First-principles data

When GeSiC (P1, No. 1) is calculated with DFT-PBEsol (remark: doubtful), the density of electronic states g(E) within roughly 0.4 eV on either side of the Fermi level is 0.170 states/eV per atom.

We ran EAM (force field) on Au7Ag5 (C2/m) and found that its volume is 17 Å³/atom.

We ran DFT (r2SCAN) on Ta<sub>2</sub>WGe<sub>3</sub>Si<sub>3</sub>(001) (C2, No. 5) (6.6 Å thick film) and found that its average nearest-neighbour interatomic distance is 2.550 Å, its extent of the slab's atomic coordinates along the surface normal is 4.800 Å and its smallest interatomic separation is 2.520 Å.

When Y2Re3NiSi4 (P-4m2) is calculated with DFT-PBEsol, the volume is 16 Å³/atom.

We ran DFT (r2SCAN) on a calcium-on-vanadium substitution (Ca<sub>V</sub>) in A15 V<sub>3</sub>Pd (1/24 substitution) and found that its substitution energy E<sub>sub</sub> is 2.6 eV.

When a neutral N interstitial in Sr2Au3CuGa4 (C222) (30-atom cell) is calculated with AM05, the density of electronic states g(E) within roughly 0.4 eV on either side of the Fermi level is 0.396 states/eV per atom.

When YPd<sub>6</sub>Zn<sub>5</sub> (Cmmm, No. 65) is calculated with PET-MAD-S 1.6 (machine-learned potential) (remark: without LO-TO splitting), the top zone-centre optical mode is 207 cm-1.

We ran PET-OMat-S (machine-learned potential) on a neutral silicon monovacancy (VSi) in Zr<sub>4</sub>SiC<sub>2</sub> (P2<sub>1</sub>/m, No. 11) (28-atom supercell, elemental reference states) and found that its E<sub>f</sub> is 2.6 eV.

When a selenium-on-tellurium substitution (SeTe) (site 1 of 2) in BaCu<sub>2</sub>Te<sub>2</sub> (Pnma, No. 62) (1/16 substitution) is calculated with hybrid DFT (HSE06), the calculated largest eigenvalue gap in the neighborhood of the Fermi level is 1.309 eV and the calculated energy separation between the highest filled and lowest empty states is 1.309 eV.

We ran DFT (r2SCAN) on chalcopyrite copper gallium telluride and found that its calculated largest eigenvalue gap in the neighborhood of the Fermi level is 0.720 eV and its calculated energy separation between the highest filled and lowest empty states is 0.720 eV. Experimentally, it has a band gap of 1.2 eV.

We ran hybrid DFT (HSE06) on the (110) surface of Co7Ga3 (C2/m) (7.6 Å film) and found that its calculated E<sub>g</sub> is 0.0 eV.

We ran hybrid DFT (HSE06) on a mercury-on-gold substitution (HgAu) in Au<sub>2</sub>ZnAt<sub>4</sub> (P-42m, No. 111) (1/8 substitution) (remark: doubtful) and found that its calculated largest eigenvalue gap in the neighborhood of the Fermi level is 0.656 eV.